Simulation summary

Q: What does PBEsol+D3(BJ) give for Ga₂TeS (R3m) (at 1 GPa)?
A: The calculated lowest direct bandgap is 0.539 eV.

Task: estimate the rVV10+SOC result for V₃S₅Se (P3m1).
Answer: calculated E_g 0.0 eV

Task: estimate the SevenNet-0 (machine-learned potential) result for the yttrium scandium gallium nitride YSc₂GaN₄ (Pm) (on the lattice of YIn2GaN4) (remark: without LO-TO splitting).
Answer: top zone-centre optical mode 582 cm^-1

Task: estimate the rVV10 result for the cadmium zinc selenide CdZn₃Se₄ (P4̄3m) (on the lattice of MgZn3Se4).
Answer: calculated E_g 0.9 eV
Experiment gives CdZn3Se4 (alloy, F-43m) a band gap of 2.46 eV (film, 15 K, photoluminescence).

Task: estimate the WC result for the W-Mo-Pt compound WMoPt₄ (P4/mmm).
Answer: D(E) averaged from about 0.4 eV below to about 0.4 eV above E_F 0.708 states/eV per atom

Q: What does LDA give for the magnesium cadmium mercury sulfide MgCd₂Hg₂S₅ (R3m)?
A: The formation energy is -0.7 eV atom⁻¹.

Task: estimate the r2SCAN result for the Mo-Sn compound MoSn₂ (I4/mcm).
Answer: intrinsic resistivity at 300 K 24 micro-ohm cm

Q: What does PBEsol give for IrCuZnSn (I-4m2)?
A: The θ_D from the mean sound velocity is 300.6 K.

Q: What does PBEsol give for Ta4BN (I-4m2)?
A: The formation energy is -0.6 eV atom⁻¹.

Q: What does HSE06 give for the calcium nickel aluminum silicide CaNiAlSi₂ (I4̄m2) (on the lattice of CaPdAlSi2)?
A: The calculated E_g is 0.0 eV.

Task: estimate the HSE06+D3(BJ) result for Pt₅Se₆Te₄ (P3m1) (+2.25% uniaxial strain along [11-20]).
Answer: V/N 21 Å3/atom

Q: What does PBEsol give for the Mg-Cd-Sc-Zn compound Mg₂CdSc₆Zn₃ (Cmmm)?
A: The formation energy is -0.3 eV atom⁻¹.

Task: estimate the r2SCAN result for Rb2NbSeCl5 (I4mm) (at 4 GPa) (remark: without LO-TO splitting).
Answer: top zone-centre optical mode 361 cm^-1

Task: estimate the WC result for the V-Al compound V₅Al (Cmmm).
Answer: D(E) averaged from about 0.2 eV below to about 0.2 eV above E_F 1.006 states/eV per atom

Q: What does PBEsol give for the potassium silver gold chloride K₃AgAu₂Cl₆ (C2/m)?
A: The K_0 is 10 GPa.

Task: estimate the vdW-DF3-opt2 result for IrCu2Al3 (Cmmm).
Answer: V/N 13 Å3/atom

Q: What does HSE06 give for BaCa3S4 (P4/mmm) (at 2 GPa)?
A: The V/N is 25 Å3/atom.

Task: estimate the rVV10 result for the La-Cu-Zn compound La₂CuZn (R3m).
Answer: theoretical density 6.342 g/cc, average nearest-neighbor distance ⟨d_NN⟩ 2.848 angstrom, cell parameter a 4.517 angstrom, cell length c 18.08 angstrom and mean bond length between the La site and its 6 nearest neighbours 3.125 angstrom

Q: What does MACE-MPA-0 (machine-learned potential) give for the scandium molybdenum carbide Sc₂MoC₂ (C2/c)?
A: The V/N is 14 Å3/atom.

Q: What does PBEsol give for the Ti-In-Al compound Ti₂InAl₃ (Cmmm)?
A: The lowest zone-centre optic mode frequency (negative when imaginary) is 142.8 cm^-1, the electron-phonon coupling constant λ is 0.198 and the electron mean free path λ (300 K) is 11.10 nm.

Task: estimate the OFR2 result for the vanadium manganese silicide VMn₂Si (Fm3̄m) (at 7.5 GPa).
Answer: V/N 11 Å3/atom

Task: estimate the r2SCAN result for Zr2PdSb3 (P-4m2) (+1.5% biaxial strain in the (001) plane) (remark: without LO-TO splitting).
Answer: top zone-centre optical mode 185 cm^-1

Task: estimate the r2SCAN result for the W-Ga compound WGa₂ (R3̄m).
Answer: V/N 17 Å3/atom

Q: What does EAM (force field) give for ZrTiAu (I4mm) (remark: doubtful: it relaxed to a cell whose proportions differ from the given one's by over 8%)?
A: The G_VRH is 25.33 GPa, the Young's modulus (Voigt–Reuss–Hill average) is 70.79 GPa, the stiffness matrix element C11 is 162.6 GPa, the stiffness matrix element C12 is 79.46 GPa, the stiffness matrix element C13 is 107.8 GPa and the stiffness matrix element C33 is 121.2 GPa.